DFT results

## zinc-blende aluminium arsenide, biaxial ε∥ = -1%, (111) plane
GFN1-xTB (tight binding) results
V/N: 21.4 Å³/atom
lab value: unstrained AlAs (F-43m): volume 22.67 Å³/atom (diffraction)

## aluminum niobium carbide AlNbC2 (P3m1, #156)
PET-OMat-S (machine-learned potential) results
remark: doubtful
V/N: 12.5 Å³/atom

## zinc-blende cadmium(II) telluride (F-43m, #216)
LDA results
V/N: 33.6 Å³/atom
lab value: volume 34.01 Å³/atom (diffraction)

## rutile-type iridium(IV) oxide
PBE results
V/N: 10.8 Å³/atom
lab value: volume 10.68 Å³/atom (diffraction)